{"compound": "Ni2O7PV", "space_group": "#8", "system": "nickel-site palladium, on 1 of 6 sublattice sites", "method": "r2SCAN", "remark": "doubtful: a missing or small moment may come from starting with too little spin, or none", "total spin moment per cell [μB]": 10}
{"compound": "Re2SSeTe2", "space_group": "#2", "system": "two-dimensional (2D) nanosheet, layer count 3", "method": "HSE06+D3(BJ)", "calculated min. direct gap [eV]": 1.541, "harmonic mean of the directional hole effective masses [mₑ]": 1.076}
{"compound": "Mn2Fe3Co2", "space_group": "C2/m", "system": "(110) surface, 7.6 Å film", "method": "HSE06", "E_vac − EF [eV]": 3.83}
{"compound": "Ag2Pt7", "space_group": "#162", "system": "platinum-site palladium (next to 6 Ag and 6 Pt), on 1 of 21 sublattice sites", "method": "HSE12s", "D(E) averaged from about 0.4 eV below to about 0.4 eV above EF [states/eV per atom]": 0.713}
{"compound": "Ir3Si", "space_group": "#140", "system": "iridium-site palladium (13-fold site), on 1 of 24 sublattice sites", "method": "r2SCAN+SOC", "remark": "doubtful: it includes the strain energy of another functional's geometry", "ΔE_sub [eV]": 0.37}
{"compound": "Ag2F5Zn(001) slab", "space_group": "#63", "system": "5.3 Å thick film", "method": "r2SCAN+D3(BJ)", "D(E) averaged from about 0.2 eV below to about 0.2 eV above EF [states/eV per atom]": 0.613}
{"compound": "AlHfRh", "space_group": "#62", "method": "HSE06", "calculated band-gap energy [eV]": 0.00}
{"compound": "Ir8O15Se", "space_group": "#146", "method": "HSE06", "D(E) averaged from about 0.4 eV below to about 0.4 eV above EF [states/eV per atom]": 0.426}
{"compound": "MgS4Zn3", "space_group": "#8", "method": "SG4", "calculated min. direct gap [eV]": 2.227, "experiment": "Zn0.75Mg0.25S (alloy, P63mc): band gap = 3.95 eV (film, 300 K, optical transmission)"}
{"compound": "B6NbTa2", "space_group": "#162", "method": "r2SCAN", "D(E) averaged from about 0.4 eV below to about 0.4 eV above EF [states/eV per atom]": 0.308}
{"compound": "Nb5PdSe8", "space_group": "#6", "system": "two solute atoms far from each other", "method": "GFN1-xTB (tight binding)", "remark": "doubtful: it includes the strain energy of another functional's geometry", "pairwise interaction energy ΔE_int (positive = repulsive) [eV]": 0.141}
{"compound": "B2V3", "space_group": "#127", "method": "AM05", "D(E) averaged from about 0.4 eV below to about 0.4 eV above EF [states/eV per atom]": 0.405}
{"compound": "Al2TeSe4", "space_group": "I4/m", "method": "r2SCAN", "harmonic mean of the directional hole effective masses [mₑ]": 0.951, "isotropic shear modulus μ (Hill approximation) [GPa]": 21.46, "E_Hill [GPa]": 48.38, "elastic constant C11 [GPa]": 47.67, "elastic constant C12 [GPa]": -8.03, "elastic constant C13 [GPa]": 12.61}
{"compound": "Au3Cu", "space_group": "#59", "method": "EAM (force field)", "average volume per atom [Å³ per atom]": 15.8, "experiment": "Au3Cu (Pm-3m): volume = 17.07 Å³/atom (diffraction)"}
{"compound": "AgMnNaTe2", "space_group": "#156", "method": "HSE06", "total spin moment per cell [μB]": 30, "largest atomic spin magnetic moment [μB]": 4.647}
{"compound": "F8Fe2Mn", "space_group": "#121", "method": "PBEsol", "remark": "not the ground state", "D(E) averaged from about 0.4 eV below to about 0.4 eV above EF [states/eV per atom]": 0.629, "near-EF spin polarization [%]": -61.17, "largest atomic spin magnetic moment [μB]": 4.041}
{"compound": "C4N3OTi8", "space_group": "#166", "system": "carbon-site chlorine (site 1 of 2), on 1 of 8 sublattice sites", "method": "r2SCAN", "D(E) averaged from about 0.4 eV below to about 0.4 eV above EF [states/eV per atom]": 0.361}
{"compound": "Al8Hf2Ir", "space_group": "#123", "system": "neutral aluminum antisite on the hafnium site, 33-atom host supercell", "method": "LDA", "D(E) averaged from about 0.4 eV below to about 0.4 eV above EF [states/eV per atom]": 0.368}
{"compound": "Al6P5Sb", "space_group": "#5", "method": "r2SCAN", "formation energy [eV per atom]": -0.63}
{"compound": "Al2Cu3Y", "space_group": "#191", "system": "neutral copper antisite on the aluminum site, 36-atom host supercell", "method": "LDA", "D(E) averaged from about 0.4 eV below to about 0.4 eV above EF [states/eV per atom]": 0.476}
{"compound": "AgGaBr2I2", "space_group": "P1", "system": "neutral Ag vacancy, 30-atom cell", "method": "HSE06", "calculated maximum gap around the Fermi energy [eV]": 3.475, "total spin moment per cell [μB]": 1, "largest atomic spin magnetic moment [μB]": 0.122}
{"compound": "Sc6Sn2Si", "space_group": "P-62m", "system": "(10-10) surface, 6.6 Å film", "method": "HSE06", "D(E) averaged from about 0.2 eV below to about 0.2 eV above EF [states/eV per atom]": 0.946}
{"compound": "Co6FeHf2", "space_group": "#12", "method": "OFR2", "remark": "doubtful: it includes the strain energy of another functional's geometry", "formation energy [eV per atom]": -0.24}
{"compound": "Ge3NbSiTi", "space_group": "#5", "method": "HSE06", "remark": "doubtful: it includes the strain energy of another functional's geometry", "formation energy [eV per atom]": -0.45}
{"compound": "Ge6ScSi6Y3", "space_group": "#8", "method": "r2SCAN", "ρ [g cm⁻³]": 4.927, "average nearest-neighbour interatomic distance [Å]": 2.527, "lattice parameter a [Å]": 20.74, "unit-cell edge length b [Å]": 3.895, "lattice parameter c [Å]": 7.644, "lattice angle β of the conventional cell [°]": 90.00}
{"compound": "Hf3N4(11-20) slab", "space_group": "#166", "system": "8.5 Å thick film", "method": "HSE06", "surface energy [J m⁻²]": 2.33}
{"compound": "Ba3Sr2In4", "space_group": "P-3m1", "system": "(10-11) surface, 9.2 Å film", "method": "r2SCAN", "average nearest-neighbour interatomic distance [Å]": 3.396, "distance between the top and bottom atomic planes of the slab [Å]": 8.965, "shortest interatomic distance d_min [Å]": 3.201}
{"compound": "AgCuZr", "space_group": "#187", "system": "zirconium-site scandium, on 1 of 12 sublattice sites", "method": "r2SCAN", "lattice parameter a [Å]": 4.531, "lattice parameter c [Å]": 2.849, "⟨d⟩ from the doped site to its 14 NNs [Å]": 2.963, "atomic volume change ΔΩ/Ω0 [%]": 0.229}
{"compound": "Ba3MnNb2O9", "space_group": "P-3m1", "system": "neutral Nb vacancy, 30-atom cell, from the pure elements", "method": "PBEsol", "ΔEf [eV]": 6.37}
{"compound": "Ni4Al", "space_group": "Imma", "method": "LDA", "net magnetic moment μ [Bohr magnetons per atom]": 0.12}
{"compound": "AlGa7S3Se5", "space_group": "#156", "system": "gallium-site indium (site 4 of 7), on 1 of 21 sublattice sites", "method": "vdW-DF-C09", "calculated maximum gap around the Fermi energy [eV]": 1.241, "calculated E_LUMO − E_HOMO [eV]": 1.241}
{"compound": "V3Cr5", "space_group": "P4/mmm", "system": "neutral Cr vacancy (next to 8 V), 32-atom cell, Cr-rich", "method": "LDA", "remark": "doubtful: it includes the strain energy of another functional's geometry", "ΔEf [eV]": 3.23}